Calculated properties

- hexagonal LuZr [P6̄m2, no. 187], 3 + 3 superlattice: PBE crystallographic density D_x 8.516 g/cm³, mean NN distance 3.231 Å, unit-cell parameter a 3.359 Å, c-axis length 15.94 Å, Lu–neighbour distance averaged over the 12 closest atoms 3.370 Å, Zr–neighbour distance averaged over the 12 closest atoms 3.278 Å
- rhombohedral MoTeSe [R3m, no. 160]: r2SCAN+rVV10 calculated energy gap 0.65 eV
- rhombohedral KNaLi₂Cl₂I₂ [R3m, no. 160], 1 + 1 superlattice: PBE formation energy -1.57 eV atom⁻¹
- PbMgSe2 [P63mc]: RPBE harmonic average of the effective mass of holes over crystal directions 0.569 m₀
- orthorhombic CdZnSeS [Pmm2, no. 25], 1 + 1 superlattice: Stillinger-Weber (force field) V/N 23.7 Å³/atom
- orthorhombic Co₂Pt₃PdNi₂ [Pmm2, no. 25]: SevenNet-0 (machine-learned potential) B_0 213 GPa
- cubic BaSrHf₂O₆ [Fm3̄m, no. 225]: PBE0@PBE calculated energy gap 6.16 eV
- triclinic Mg₃In₃SiGe [P1, no. 1], 2 + 2 superlattice: PBE V/N 23.4 Å³/atom
- rocksalt calcium monotelluride: LDA calculated energy gap 1.33 eV [expt.: optical gap = 4.1 eV]
- cadmium diiodide, freestanding sheet, two layers, turned 180°, I over I: LDA EA 3.98 eV
- orthorhombic NbWRe [Cmme, no. 67], 2 + 2 superlattice: r2SCAN Nb–neighbour distance averaged over the 8 closest atoms 2.773 Å
- monoclinic NbWS₂Se₂ [Pm, no. 6], 2 + 2 superlattice: PBE+D3(BJ) V/N 19.1 Å³/atom
- SnO2, sheet, two layers, turned 180°, O over O: HSEsol IP 9.60 eV
- orthorhombic Li₂VSe₂ [Fmm2, no. 42]: PBEsol magnetic moment per atom 0.60 μ_B/atom
- GaAlNAs [P3m1]: WC electronic density of states near the Fermi level (within about 0.4 eV) 0.148 states/eV per atom
- rhombohedral Zn₂PI [R3m, no. 160]: PBEsol unit-cell parameter a 4.030 Å, c-axis length 21.43 Å, crystallographic density D_x 4.772 g/cm³, mean NN distance 2.393 Å, mean shortest distance from Zn to any other atom 2.288 Å
- monoclinic Hf₃ZrSiCN₂ [Pm, no. 6], 1 + 1 superlattice: PBEsol formation energy -1.15 eV atom⁻¹
- rhombohedral Pt₃Pb₂TeS [R3m, no. 160]: MACE-MPA-0 (machine-learned potential) formation energy -0.27 eV atom⁻¹
- dibismuth tritelluride, freestanding sheet, two layers, parallel, Te over a deeper Te: LDA EA 4.66 eV
- monoclinic LuScPBi [P2₁/m, no. 11], 2 + 2 superlattice: PBEsol formation energy -1.12 eV atom⁻¹
- Sn2Ge2SSeTe2 [Pm], 2 + 2 superlattice: rev-vdW-DF2 (remark: doubtful: the gap is so narrow that the bands may be inverted) average electron effective mass 0.20 m₀
- monoclinic W₄SeTe₇ [Pm, no. 6]: GLLB-SC harmonic average of the effective mass of holes over crystal directions 0.480 m₀
- hexagonal InAlO₃ [P6₃/mmc, no. 194]: PBEsol average electron effective mass 0.27 m₀
- tetragonal TiCrN₂ [P4/mmm, no. 123], 3 + 3 superlattice: PBEsol (remark: not the ground state) magnetic moment per atom 0.54 μ_B/atom